At the hybrid DFT (HSE06) level, cubic ordered RbCl₀.₂₅Br₀.₇₅ [Pm3̄m] (+1.2% uniaxial strain along [110]) shows a computed direct band gap of 5.496 eV, a strain energy of 0.261 meV per atom and a σ (uniaxial, tension positive) of 0.170 GPa. At the SCAN level, Cd2Be2STe3 [P3m1] shows a ΔEf of -0.37 eV atom⁻¹. According to DFT (r2SCAN), rhombohedral CaMnF₆ [R3̄] (+1% biaxial strain in the (0001) plane) has a lowest Γ-point phonon frequency excluding acoustic modes (imaginary reported as negative) of 101.7 1/cm. At the optB88-vdW level, Cd2Hg2ZnSe5 [R3m] shows a ΔEf of -0.42 eV atom⁻¹. According to DFT (PBEsol), tetragonal Hf₂ZrAg [P4/mmm] (on the lattice of Hf2NbAg) has a computed band gap of 0.00 eV. At the vdW-DF3-opt2 level, trigonal Ti₅S₂Se₆Te₂ [P3m1] shows a computed band gap of 0.00 eV. According to DFT (PBEsol), chalcopyrite ZnSiSb₂ has an average electron effective mass of 0.15 m0. At the PET-OMat-S (machine-learned potential) level, orthorhombic NbVFe [Imma] shows a lowest Γ-point phonon frequency excluding acoustic modes (imaginary reported as negative) of 104.9 1/cm. According to vdW-DF3-opt2, tetragonal LaSi₂Al₂ [I4/mmm] has a computed band gap of 0.00 eV. At the DFT (r2SCAN) level, monoclinic Ag₂CdSiSe₃Te [Cm] (+3% biaxial strain in the (100) plane) shows a V/N of 27.9 Å3/atom. According to GFN1-xTB (tight binding), tetragonal CoSi₂ [I4/mcm] (at 3 GPa) (remark: without LO-TO splitting) has a highest optical phonon frequency at Γ of 387 1/cm. At the DFT (r2SCAN) level, tetragonal HgSn₄SeTe₄ [I4mm] (on the lattice of PbSn4SeTe4) shows a computed band gap of 0.00 eV. At the DFT (PBEsol) level, diamond (C) (-2.4% uniaxial strain along [111]) shows a strain energy of 13.31 meV per atom and a σ (uniaxial, tension positive) of -31.16 GPa. At the PET-MAD-S 1.6 (machine-learned potential) level, rhombohedral RaPdI₆ [R3̄m] shows a Voigt–Reuss–Hill shear modulus of 8.44 GPa, a Hill Young's modulus EH of 22.03 GPa, a single-crystal elastic constant C11 of 25.49 GPa, a single-crystal elastic constant C12 of 10.91 GPa, a single-crystal elastic constant C13 of 15.73 GPa and a single-crystal elastic constant C33 of 40.72 GPa. According to vdW-DF-cx, SrCaNI [P-3m1] (-1% biaxial strain in the (0001) plane) has a strain energy of 1.954 meV per atom and an average in-plane stress (σxx + σyy)/2 (tensile > 0) of -1.252 GPa. According to hybrid DFT (HSE06), rhombohedral CdZn₂In₂O₆ [R3m] has a V/N of 13.5 Å3/atom. According to DFT (PBEsol), Ta2NbAsP2 [Amm2] (-3% uniaxial strain along [001]) has a V/N of 15.8 Å3/atom. At the DFT (r2SCAN) level, rhombohedral ordered Rb₀.₅Na₀.₅Br [R3̄m] shows a ΔEf of -1.96 eV atom⁻¹. At the WC level, Ca2PSb2 [Immm] shows a computed band gap of 0.00 eV. According to BEEF-vdW, hexagonal LiSr₂AgAs₂ [P6̄m2] (remark: without LO-TO splitting) has a highest optical phonon frequency at Γ of 292 1/cm. According to DFT (PBEsol), orthorhombic ZrPtPd₂ [Cmcm] has a Debye temperature from elastic constants of 339.6 K. According to HSEsol, FeNi4Ge3 [P4/mmm] has an electronic density of states near the Fermi level (within about 0.2 eV) of 0.245 states/eV per atom, a spin polarization near the Fermi level of 2.90 % and a largest on-site spin moment of 3.376 Bohr magnetons. According to rVV10, triclinic In₃GaSe₄I₄ [P1] has a V/N of 34.2 Å3/atom. According to DFT (r2SCAN), hexagonal Sb2Te [P-3m1] (-1.6% uniaxial strain along [1-100]) has an electronic density of states near the Fermi level (within about 0.2 eV) of 0.074 states/eV per atom. At the DFT (r2SCAN) level, tetragonal LaO₂ [I4₁/amd] shows a mass per unit volume of 4.581 g cm⁻³, an average nearest-neighbour interatomic distance of 2.337 angstrom, a lattice parameter a of 4.405 angstrom, a unit cell dimension c of 12.77 angstrom and a shortest distance between lanthanum and a neighbouring atom of 2.337 angstrom. According to RPA@r2SCAN, tetragonal MgTi₂Mo [P4/mmm] has a ΔEf of 0.02 eV atom⁻¹. According to PET-OMat-S (machine-learned potential), Hf2NbAs [P4/mmm] (remark: without LO-TO splitting) has a highest optical phonon frequency at Γ of 186 1/cm. In the lab, TiNiSi (Pnma) shows a volume of 13.19 Å³/atom (diffraction). At the PET-OMAD-S (machine-learned potential) level, orthorhombic TiNiSi [Pnma] shows a V/N of 12.8 Å3/atom. At the AM05 level, tetragonal CsRbLi₂Se₂ [P4mm] shows an average electron effective mass of 0.27 m0. According to DD-RSH-CAM, rhombohedral BeZnSTe [R3m] (+0.8% uniaxial strain along [0001]) has a computed band gap of 1.85 eV. At the PET-OMat-S (machine-learned potential) level, trigonal In₃Al₃NP₅ [P3m1] shows a ΔEf of -0.32 eV atom⁻¹. According to DFT (LDA), cubic FeAl [Pm3̄m] has a magnetic moment per atom of 0.33 μB/atom.